First-principles data

| formula | symmetry | system | functional | remark | result | experimental value |
|---|---|---|---|---|---|---|
| In8Te2Se5S | Pm | - | PBE+D3(BJ) | - | volume per atom 31 Å^3/atom | - |
| Nb3Sb | Pm-3n | -0.8% uniaxial strain along [001] | PBE | - | calculated bandgap 0.0 eV | unstrained Nb3Sb (Pm-3n): band gap = 0 eV (a metal, no gap) |
| MnGa2O4 | Fd-3m | - | r2SCAN | - | average electron effective mass 0.28 m_e | - |
| TaAg3 | Pm-3m | -3% uniaxial strain along [111] | LDA | - | average DOS within approximately ±0.2 eV of the Fermi level 1.894 states/eV per atom | - |
| InAlPSb | R3m | - | MACE-MPA-0 (machine-learned potential) | - | E_f -0.2 eV atom⁻¹ | - |
| Sn3Sb4 | P63/m | - | LDA | without LO-TO splitting | top zone-centre optical mode 175 1/cm | - |
| Al2PSb | R3m | - | PBEsol | without LO-TO splitting | top zone-centre optical mode 413 1/cm | - |
| CoSnH3 | Cmcm | - | LDA | - | volume per atom 10 Å^3/atom | - |
| SrPbTi2O6 | I4mm | - | PBE | doubtful | hole effective mass (harmonic mean over directions) 0.937 m_e | - |
| Zr3TiS8 | Amm2 | - | PBE | - | calculated density 3.960 g/cm3; mean NN distance 2.515 Å; lattice constant a 4.303 Å; cell parameter along the b axis 8.864 Å; c-axis lattice parameter 12.71 Å; average S-site bond length (2 nearest neighbors) 2.525 Å | - |
| LuZn4FeO7 | P63/mmc | - | PBE+U | - | lattice constant a 3.363 Å; c-axis lattice parameter 33.25 Å | a = 3.327, c = 32.53 Å ((1,4)-type) |
| Al5PAs4 | R3m | - | SevenNet-0+D3(BJ) (machine-learned potential) | - | wavenumber of the lowest-lying optical phonon at the Brillouin zone centre (negative if imaginary) 52.03 1/cm | - |
| In3GaTe4 | P3m1 | - | r2SCAN+D3(BJ) | - | arithmetic mean of the Voigt and Reuss shear moduli 14.09 GPa; VRH-averaged elastic modulus E 34.98 GPa; single-crystal elastic constant C11 61.02 GPa; single-crystal elastic constant C12 18.33 GPa; single-crystal elastic constant C13 9.47 GPa | - |
| Ga3Al2P4As | Cm | +3% uniaxial strain along [001], other dimensions held | PBEsol | doubtful | average electron effective mass 0.35 m_e | - |
| RuNbCN | P-6m2 | - | PBEsol | - | calculated density 7.727 g/cm3; mean NN distance 2.034 Å; lattice constant a 3.522 Å; c-axis lattice parameter 4.400 Å; average Ru-site bond length (5 nearest neighbors) 2.100 Å | - |
| monoclinic MnSb2S4 | C2/m | -0.75% biaxial strain in the (001) plane | r2SCAN+rVV10 | - | maximum site-projected spin moment 4.382 μB; strain energy 0.678 meV atom⁻¹; avg. in-plane stress (+ = tension) -0.624 GPa | - |